Calculated properties

When monoclinic WMo2S6 (Cm) is calculated with r2SCAN+D4, the calculated bandgap energy is 1.02 eV. We ran r2SCAN, of the electrons alone, at long wavelengths on TlLuS2 (R-3m) and found that its refractive index is 2.593 and its Δn is 0.134. We ran r²SCAN on Rb2LiAlF6 (P-3m1) and found that its ρ_calc is 3.63 g/cm³ and its cohesive energy of the solid is 4.64 eV per atom. When hexagonal YNbB4 (P6/mmm) is calculated with PBEsol, the ρ(300 K) for 8 nm × 8 nm wire is 21.1 uOhm cm. When SnNb2O6 (R3) is calculated with r²SCAN, the calculated Kane energy at the minimum direct band gap is 0.04 eV. We ran r2SCAN+rVV10 on tetragonal RaB2S4 (P4/n) and found that its average volume per atom is 21.4 Å^3/atom. When cubic LiRaH3 (Pm-3m) (carriers: holes) is calculated with PBEsol, with HSE06's band energies, the full-matrix-element hole mobility along the axis where it is largest is 390 cm²/Vs, the weighted hole mobility μ(m*_DOS/me)^(3/2) is 390 cm²/Vs, the momentum relaxation time τm for holes is 100 fs, the relative contribution of acoustic phonons to the hole resistivity is 30 % and the hole density-of-states effective mass (HSE06 bands) is 1.01 m0. We ran PBEsol on tetragonal Mo5NiGe2 (I4/mcm) and found that its magnetic moment per atom is 0.00 μ_B/atom. When cubic Sr2PdTl (Fm-3m) is calculated with r²SCAN, the average volume per atom is 29.5 Å^3/atom. We ran r²SCAN on cubic DyMgCu4 (F-43m) and found that its average volume per atom is 15.2 Å^3/atom. We ran r²SCAN on orthorhombic indium monosulfide (Pnnm) and found that its average volume per atom is 25.0 Å^3/atom. Experiment gives it a volume of 23.29 Å³/atom (diffraction). When Ge3Te2Cl2 (R-3m) is calculated with r2SCAN+rVV10, the ΔEf is -0.34 eV per atom. We ran r2SCAN+rVV10, from the Fermi surface on tetragonal ThPd2 (I4/mmm) and found that its average plasma frequency ωp is 4.66 eV. We ran PBEsol on cubic PrPtSb (F-43m) (temperature: 300) and found that its maximum directional κ_lat at T = 300 K from the phonon BTE with PBEsol force constants is 2.85 W/m·K, its average lattice thermal conductivity of the isotopically pure crystal at 300 K (BTE, PBEsol) is 2.85 W/m·K, its four-phonon scattering fraction for heat-carrying phonons at 300 K (BTE, PBEsol) is 12 % and its PBEsol BTE phonon MFP at 50% thermal conductivity accumulation at 300 K is 56.8 nm. We ran anisotropic Eliashberg theory in PBEsol on cubic TiNbRu2 (Fm-3m) and found that its Tc obtained by solving the anisotropic Eliashberg equations is 18.7 K. When monoclinic Ca(OCN)2 (C2/m) is calculated with rev-vdW-DF2, the average volume per atom is 14.5 Å^3/atom.